Calculated properties

Within HSE06 with spin-orbit coupling where it matters, averaged at 300 K, over all directions, B3 beryllium sulphide is found to have an average hole effective mass (HSE06) of 0.77 m0.

CuPS3 (space group No. 136) was studied in HSE, where its theoretical bandgap equals 2.19 eV. Experimentally, it has a band gap of 2.2 eV (298 K, UV-vis diffuse reflectance).

Within r²SCAN, the point defect He(i) in PrMg5 (space group No. 191) (remark: 4f moments left out) is found to have an interstitial helium binding energy of -1.31 eV, a relaxation volume of one He interstitial of 12.3 Å³ and a net spin moment change of the simulation cell after inserting one helium atom of 0.00 μB.

Within r2SCAN+rVV10, a (010) slab of SrTiSi2O7 (space group No. 63) is found to have a semilocal electron affinity χ = E_vac − EC of 1.79 eV and a semilocal ionization energy of 6.04 eV.

A (102) slab of LiCd2InTe4 (space group No. 121) was studied in r2SCAN+rVV10, where its valence band maximum below the vacuum level equals 5.58 eV.

Within r2SCAN+rVV10, a (100) slab of tetragonal double perovskite Sr2GaSbO6 is found to have a γ_surf of 1.62 J/m^2.

The (100) surface of MgZr3N4 (space group I4/mmm) was studied in r²SCAN (remark: on (100), C next to Zr, H to N), where its dissociative chemisorption energy of CH4 with fragments on neighbouring sites at the r²SCAN level equals 0.70 eV.

The (0001) surface of La2Pt6Al (space group P-3m1) was studied in RPBE, where its RPBE-calculated hydrogen adsorption energy ΔE_H* equals -0.06 eV.

LaGd7Nb8O32 (space group C2) was studied in r²SCAN, where its V/N equals 12.8 Å3/atom.

Within r2SCAN+U+rVV10, Y2Mn2O7 (space group Fd-3m) is found to have a net magnetization of 0.55 μB per atom. Measurements on Y2Mn2O7 (Fd-3m) find a saturation moment per atom of 0.4818 μB (powder, 5 K, magnetization versus field).

Within r²SCAN, a (100) slab of iridarsenite (iridium diarsenide) (space group No. 14) (remark: on (100), nearest to Ir) is found to have a H2 dissociation barrier starting from the gas-phase molecule at the r2SCAN level of 0.169 eV.

β-K2SO4-type barium orthosilicate was studied in r²SCAN, where its elongation of the Wulff polyhedron equals 1.02, its flatness of the Wulff construction equals 1.16, its relative area of the most exposed facet family in the Wulff construction equals 24 %, its mean surface energy of the equilibrium morphology equals 0.79 J/m^2, its formation energy of a 5 nm nanoparticle equals -3.163 eV per atom and its ECS sphericity equals 0.937.

Within r²SCAN, BaCu9Si4 (space group No. 140) is found to have an E_form of -0.22 eV per atom.

ScZr3 (space group No. 194) was studied in r2SCAN+rVV10, where its E_form equals -0.01 eV per atom.

Within r²SCAN, a (110) slab of Ir2MnGa (space group No. 225) is found to have a γ_surf of 1.98 J/m^2.

A (211) slab of V2CrRe (space group No. 225) was studied in r²SCAN, where its γ_surf equals 3.26 J/m^2.